With r²SCAN+rVV10, we obtain for orthorhombic Ta3Mo5 (Imm2, no. 44) (at 2 GPa) an average DOS within approximately ±0.2 eV of the Fermi level of 0.466 states/eV per atom. With r2SCAN meta-GGA, we obtain for cubic MoCu3Te4 (P-43m, no. 215) a K0 of 30 GPa. With DFT (PBEsol), we obtain for a sheet of ZrSiTe (remark: without LO-TO splitting) a highest phonon wavenumber at q = 0 (without LO–TO splitting) of 338 cm-1. Calculations on alpha2-Ti3Al with HSE06 hybrid DFT yield a V/N of 16 Å³ per atom. Experiment gives it a volume of 16.72 Å³/atom (300 K, diffraction). Calculations on tetragonal rutile SnO2 (+1.5% biaxial strain in the (100) plane) with DFT (PBEsol) yield a V/N of 12 Å³ per atom. In experiments on unstrained SnO2 (P42/mnm), the volume is 11.97 Å³/atom (diffraction). With r2SCAN meta-GGA, we obtain for tetragonal HfWO4 (I41md, no. 109) (remark: doubtful) a V/N of 12 Å³ per atom. Calculations on orthorhombic Mn5Hg (Cmmm, no. 65) with DFT (PBEsol) yield a polycrystalline longitudinal sound velocity of 5.436 km s⁻¹, a polycrystalline shear wave velocity of 3.037 km s⁻¹ and a θD^el of 435.7 K. Calculations on PdNi4Cu4In3 (P3m1) with DFT (PBEsol) yield a formation energy of 0.0 eV per atom. With PET-OMat-S (machine-learned potential), we obtain for A15 Ta3Au (-2% biaxial strain in the (111) plane) a V/N of 18 Å³ per atom. Experimentally, unstrained Ta3Au (Pm-3n) has a volume of 17.78 Å³/atom (diffraction). With r2SCAN meta-GGA, we obtain for monoclinic Ba2PbTeO6 (C2/m, no. 12) (remark: doubtful) an electron effective mass m* of 0.42 m₀. With DFT (PBEsol), we obtain for orthorhombic AgSnTlS3 (Cmcm, no. 63) (+0.8% biaxial strain in the (001) plane) (remark: doubtful) an extinction coefficient at 589 nm of 1.608. Calculations on C10H8Cl2CuI2N2 (P-1) (+1.5% uniaxial strain along [100], other dimensions held) with optB88-vdW yield a theoretical band gap of 0.4 eV. With r2SCAN meta-GGA, we obtain for trigonal Pt9LiAg2 (P-3m1, no. 164) (-1.6% biaxial strain in the (0001) plane) a unit cell dimension a of 5.472 Å, a lattice parameter c of 6.934 Å, a crystallographic density Dx of 18.27 g/cm³, a mean distance to the closest neighbouring atom of 2.722 Å, a shortest Pt–X distance (X in the first shell) of 2.707 Å and a distance from platinum to the furthest atom in its first coordination sphere of 2.869 Å. Calculations on orthorhombic ZrCrAs (Pnma, no. 62) (on the lattice of ZrCrP) with r2SCAN meta-GGA yield a K0 of 192 GPa. Calculations on tetragonal Ti4CoPt (P4/mmm, no. 123) with r2SCAN meta-GGA yield a crystallographic density Dx of 8.112 g/cm³, a mean distance to the closest neighbouring atom of 2.668 Å, a unit cell dimension a of 3.062 Å, a lattice parameter c of 9.724 Å and an average Pt-site bond length (12 nearest neighbors) of 2.833 Å. Calculations on hexagonal Pd2Ge (P63/mmc, no. 194) with rSCAN yield an average DOS within approximately ±0.2 eV of the Fermi level of 0.487 states/eV per atom. Calculations on Ti3Fe2Pd (P4/mmm) (+3% biaxial strain in the (001) plane) with r2SCAN meta-GGA yield an average DOS within approximately ±0.2 eV of the Fermi level of 0.769 states/eV per atom and an average in-plane normal stress (+ tensile, − compressive) of 6.630 GPa. Calculations on monoclinic Li2RuO3 (C2/c, no. 15) (C2 order with 56% unlike pairs) with MACE-MPA-0 (machine-learned potential) yield a formation energy of -1.6 eV per atom. With PET-OMat-S (machine-learned potential), we obtain for rhombohedral AlGa4Sb3As2 (R3m, no. 160) a lowest optical-branch frequency at the BZ center (negative for an imaginary mode) of 34.45 cm-1. With HSEsol, we obtain for tetragonal Li3BiTe4 (I4/mmm, no. 139) a theoretical band gap of 0.0 eV. Calculations on gamma-Fe (-1.5% uniaxial strain along [110]) with DFT (PBEsol) yield a total magnetic moment per atom of 0.4 μ_B/atom. Experiment gives Fe (fcc, Fm-3m) a saturation moment per atom of 2.5 μB (film, metastable fcc, epitaxial, high-spin, lattice constant 3.65 A). With HSE06 hybrid DFT, we obtain for orthorhombic MgVO3 (Cmcm, no. 63) (+2.4% biaxial strain in the (100) plane) a distance from oxygen to the furthest atom in its first coordination sphere of 2.073 Å and a strain component in the direction normal to (100) of -1.058 %. With r2SCAN meta-GGA, we obtain for tetragonal RhCo4Ga5 (P4/mmm, no. 123) (-0.5% uniaxial strain along [001]) a theoretical band gap of 0.0 eV. Calculations on AgLiMnAsTe4 (I-4) with LAK yield an average DOS within approximately ±0.2 eV of the Fermi level of 0.099 states/eV per atom, a spin polarization near EF of -42.61 % and a maximum local spin moment of 4.239 Bohr magnetons. With DFT (PBEsol), we obtain for tetragonal RuCo3CuAl3 (P4mm, no. 99) a total magnetic moment per atom of 0.4 μ_B/atom. With DFT-LDA, we obtain for tetragonal MgAl2Ga (I-4m2, no. 119) (on the lattice of MgIn2Ga) an average DOS within approximately ±0.2 eV of the Fermi level of 0.423 states/eV per atom and an average vF of 11.89 10⁵ m/s. Calculations on Mn2Hf2CSi2 (I4/mmm) (spins ferromagnetic) with HSE06 hybrid DFT yield a theoretical band gap of 0.0 eV. Calculations on fluorite-type MgF2 (Fm-3m, no. 225) with PET-OMAD-S (machine-learned potential) yield a K0 of 112 GPa. Measurements on MgF2 (P42/mnm) find a bulk modulus of 102 GPa (298 K). With revTPSS, we obtain for trigonal BaCuSeO6 (P312, no. 149) (on the lattice of BaCuTeO6) an average DOS within approximately ±0.2 eV of the Fermi level of 0.553 states/eV per atom. Calculations on monoclinic Zn4Sn3SiP8 (C2, no. 5) (-1.2% biaxial strain in the (001) plane) with PBEsol+D3(BJ) yield a theoretical band gap of 1.2 eV. With DFT (PBEsol), we obtain for trigonal CaMg2Hf9C3 (P-3m1, no. 164) a formation energy of -0.2 eV per atom. With r2SCAN meta-GGA, we obtain for Rh5Co (P4/mmm) (-3% uniaxial strain along [001]) an average DOS within approximately ±0.4 eV of the Fermi level of 1.223 states/eV per atom and a maximum local spin moment of 2.075 Bohr magnetons.